Computed values

We ran PET-OMat-S (machine-learned potential) on GeNiPt3Si3 in Pm, No. 6 (under 16 GPa) and found that its volume per atom is 14 A^3/atom. When F6NaP in Fm-3m, No. 225 is calculated with DFT (PBE), the volume per atom is 15 A^3/atom. When it is measured, the volume is 13.79 Å³/atom (diffraction). When Ge7Si6Sn in C2, No. 5 (+1% equibiaxial strain in (100)) is calculated with PET-OMAD-S (machine-learned potential), the volume per atom is 22 A^3/atom. When Br3Mg2PPb in P4/mmm, No. 123 is calculated with DFT (PBE), the volume per atom is 28 A^3/atom. When the Mn-Fe-Co compound MnFe5Co in Cm, No. 8 is calculated with SevenNet-l3i5 (machine-learned potential), the volume per atom is 11 A^3/atom. When rhombohedral GeSe in R3m, No. 160 is calculated with DFT (PBEsol), the volume per atom is 22 A^3/atom. Experiment gives GeSe (Pnma) a volume of 22.57 Å³/atom (diffraction). When Ca3SrNb2O9 in P-3m1 is calculated with DFT (PBEsol), the volume per atom is 15 A^3/atom. We ran DFT (PBE) on the tantalum cobalt boride Ta2CoB2 in P4/mbm, No. 127 and found that its volume per atom is 11 A^3/atom.